Computed values

Crystal	Space group	System	Theory	Remark	Result	expt.
MnZnS₂	Cm	+1% biaxial strain in the (001) plane	PBE	-	highest zone-centre vibration of the computed cell 309.2 cm⁻¹; largest spin moment on one atom 3.921 μB; energy relative to the unstrained cell 1.397 meV/atom; mean in-plane stress, positive in tension 1.079 GPa	-
In₃As₂Sb	P3m1	-	r2SCAN+D3(BJ)	-	theoretical band gap 0.0 eV	-
L12 Ni₃Fe	Pm-3m	-3% biaxial strain in the (001) plane	r2SCAN	-	density of states at the Fermi level 0.612 states/eV per atom; mean Fermi velocity 3.967 10⁵ m/s; spin polarisation near the Fermi level -57.21 %; largest spin moment on one atom 3.137 μB; energy relative to the unstrained cell 19.20 meV/atom; mean in-plane stress, positive in tension -10.34 GPa	unstrained Ni3Fe (Pm-3m): ordered moment 3 μB (for Fe, ordered alloy, approximate value, neutron scattering)
NbW3S2Se6	P3m1	-	r2SCAN+D3(BJ)	-	density of states within about 0.4 eV of the Fermi level 0.218 states/eV per atom	-
NaSn₂	I4/mmm	-	PBEsol	-	energy of formation -0.1 eV per atom	NaSn2 (phase not stated): formation enthalpy -20 kcal/mol (298 K)
B₂NP	P-6m2	-	rev-vdW-DF2	without LO-TO splitting	top optical phonon 1324 cm⁻¹	-
Cd₂SSe	P-6m2	-	HSE06	-	theoretical smallest direct gap 0.668 eV	-
MoReS₃Se	P3m1	-	PBE	doubtful: it includes the strain energy of another functional's geometry	energy of formation -0.5 eV per atom	-
rhombohedral lanthanum gallium oxide	-	started as R-3c	PBE	-	energy of formation -2.7 eV per atom	-
KRb₃Ni₂O₄	Amm2	+2.4% biaxial strain in the (001) plane	HSE06	-	net moment 0.4 μB per atom	-
YInN₂	R-3m	at 3 GPa	PBE	-	volume 14 Å³ per atom	-
NaScHf₂O₆	I-42m	at 16 GPa	GLLB-SC	doubtful	mean electron mass 3.74 electron masses	-
cubic potassium metaniobate	-	-	HSE06	-	theoretical smallest direct gap 3.340 eV	-
Sr2HfRuO6	I4/m	-	r2SCAN	-	density of states within about 0.2 eV of the Fermi level 0.283 states/eV per atom; spin polarisation near the Fermi level -100 %; largest spin moment on one atom 1.453 μB	-
GeSi₁₁	C2	+2.25% shear strain between [100] and [010]	SCAN	-	theoretical smallest direct gap 0.778 eV	-
LiAg3Pd2H4	Amm2	-	PBE	-	density of states within about 0.2 eV of the Fermi level 0.133 states/eV per atom	-
ZnSiN₂ (zinc silicon nitride)	P3m1	+3.6% biaxial strain in the (0001) plane	PBEsol	without LO-TO splitting	top optical phonon 960 cm⁻¹	-
spinel CuIr₂S₄	-	-	LDA	-	volume 16 Å³ per atom	volume 17.05 Å³/atom (295 K, diffraction)
MnSnBi	Fmmm	-	MACE-MPA-0 (machine-learned potential)	-	shear modulus (Hill average) 32.10 GPa; Young's modulus (Hill average) 79.97 GPa; Poisson's ratio (Hill average) 0.246; longitudinal speed of sound in a polycrystal 3.169 km/s; transverse speed of sound in a polycrystal 1.840 km/s; elastic Debye temperature 215.8 K	-
BaSrHf₂O₆	P4/mmm	-1.6% biaxial strain in the (110) plane	PBEsol	-	lattice constant a 4.115 Å; lattice constant c 8.117 Å; density 8.193 g/cm³; mean distance to the nearest neighbour 2.202 Å; shortest distance from O to its first shell of neighbours 2.005 Å; longest distance from O to its first shell of neighbours 2.058 Å	-
paraguanajuatite (dibismuth triselenide)	-	-	PBE+D3	doubtful: the gap is so narrow that the bands may be crossed or inverted	theoretical band gap 0.1 eV	band gap 0.28 eV (tetradymite type)
ZrSnS₂Se₂	Cm	-	PBE	-	density of states within about 0.2 eV of the Fermi level 0.151 states/eV per atom	-
SnSi4C5	R3m	+3% biaxial strain in the (0001) plane	PBEsol	-	theoretical smallest direct gap 2.491 eV	-
HfZrTaN₃	P-3m1	-	AM05	-	density of states within about 0.4 eV of the Fermi level 0.370 states/eV per atom	-